First-principles data

We ran HSE on a thin (100)-oriented layer of InAl2P2As (about 8 Å thick (on the ordered crystal's own axes), with Sb for the outermost As) and found that its electron affinity χ is 3.99 eV.

We ran r²SCAN on an arsenic-for-manganese substitution in Heusler MnCo2Ge (12.5% As) and found that its a-axis lattice constant is 5.706 Å, its ⟨d⟩ from the doped site to its 8 NNs is 2.408 Å and its ΔV_atom/V_atom is 1.115 %.

We ran HSE on a (11-20)-oriented surface of ordered Ba0.5Sr0.5O [No. 187] (9.1 Å film) and found that its ionization potential is 2.91 eV.

When MnCu3O4 [No. 69] is calculated with GGA-PBEsol, the density of electronic states g(E) within roughly 0.4 eV on either side of the Fermi level is 0.525 states/eV per atom, the degree of spin polarisation around E_F is 4.25 % and the maximum site-projected spin moment is 3.011 Bohr magnetons.

We ran GGA-PBEsol on a neutral hydrogen interstitial defect in Ti2WGe2 [No. 127] (30-atom cell) and found that its density of electronic states g(E) within roughly 0.4 eV on either side of the Fermi level is 0.456 states/eV per atom.

When a selenium-for-carbon substitution in monoclinic Ag2CO3 (1 in 6) is calculated with r2SCAN+D3(BJ)-ATM, the substitution energy is 2.23 eV.

We ran DFT-LDA on hexagonal Ga2S3 [No. 169] (remark: doubtful: it includes the strain energy of another functional's geometry) and found that its formation energy is -0.75 eV per atom. In experiments on Ga2S3 (Cc), the formation enthalpy is -516 kJ/mol (298 K, thermochemical tables).

When a neutral Si-on-Al antisite in Fe5Al2Si [Fmmm] (32-atom cell) is calculated with GGA-PBEsol, the degree of spin polarisation around E_F is 2.05 %, the net spin magnetisation per cell is 0.331 Bohr magnetons and the maximum site-projected spin moment is 2.216 Bohr magnetons.

We ran r²SCAN on IrCu3 [P63/mmc] and found that its density of electronic states g(E) within roughly 0.4 eV on either side of the Fermi level is 0.854 states/eV per atom.

We ran GGA-PBEsol on Cd4ZnS4Se [No. 44] and found that its calculated bandgap energy is 0.92 eV.

When Ni substituting for Cu in Cu6GaO8 [I4/mmm] (1 in 12) is calculated with HSE, the density of electronic states g(E) within roughly 0.4 eV on either side of the Fermi level is 0.323 states/eV per atom.

When Y2Pt3Pd3 [No. 47] is calculated with r²SCAN, the a-axis lattice constant is 4.058 Å, the b lattice parameter is 4.091 Å and the c is 8.279 Å.

We ran vdW-DF-cx on B substituting for C (site 7 of 7) in Hf2Ta4NbC7 [I4mm] (7.14% B) and found that its density of electronic states g(E) within roughly 0.4 eV on either side of the Fermi level is 0.290 states/eV per atom.

We ran PET-MAD-S 1.6 (machine-learned potential) on ordered Mg0.5Hg0.5Te [No. 156] and found that its Hill shear modulus is 13.89 GPa, its E_Hill is 37.09 GPa, its elastic modulus C11 is 57.78 GPa, its elastic modulus C12 is 30.99 GPa, its elastic modulus C13 is 23.41 GPa and its elastic modulus C33 is 65.75 GPa.

We ran SevenNet-l3i5 (machine-learned potential) on SrMgNiGa [No. 160] and found that its bulk modulus B_0 is 47 GPa.

When Cd4ZnSTe4 [No. 160] is calculated with GGA-PBEsol, the hole effective mass (harmonic mean over directions) is 0.140 m_e.

When a (10-10)-oriented surface of Ta2NbP3 [No. 155] (6.6 Å film) is calculated with HSE (remark: doubtful: it includes the strain energy of another functional's geometry), the surface energy σ is 2.71 J/m².

When a neutral iridium vacancy in Y2IrNiB2N2 [No. 115] (32-atom cell, from the pure elements) is calculated with GGA-PBEsol, the E_f is 3.30 eV.

We ran r2SCAN+D3(BJ) on a neutral phosphorus vacancy (site 1 of 3) in ordered GaP0.375As0.625 [No. 8] (32-atom cell) (remark: doubtful) and found that its net spin magnetisation per cell is 0.333 Bohr magnetons and its maximum site-projected spin moment is 0.053 Bohr magnetons.

When a tantalum-for-titanium substitution (next to 8 Ga and 4 Ti) in Ti3Ga5 [No. 47] (1 in 12) is calculated with r2SCAN+rVV10, the density of electronic states g(E) within roughly 0.4 eV on either side of the Fermi level is 0.436 states/eV per atom.

We ran MACE-MPA-0 (machine-learned potential) on RuSn8 [No. 189] and found that its atomic volume is 25.6 Å³ per atom.

When a neutral lanthanum vacancy (site 2 of 5) in La14InSn [No. 123] (32-atom cell) is calculated with r2SCAN+SOC, the density of electronic states g(E) within roughly 0.4 eV on either side of the Fermi level is 1.355 states/eV per atom.

We ran r²SCAN on a gold-for-platinum substitution in L12 TiPt3 [No. 221] (1 in 24) and found that its a-axis lattice constant is 3.927 Å, its ⟨d⟩ from the doped site to its 12 NNs is 2.802 Å and its ΔV_atom/V_atom is 0.481 %.

When Sc2NbZn [No. 123] is calculated with r²SCAN, the a-axis lattice constant is 3.124 Å, the c is 8.000 Å, the density ρ is 5.278 g cm⁻³, the mean NN distance is 2.936 Å and the minimum atomic pair distance r_min is 2.891 Å.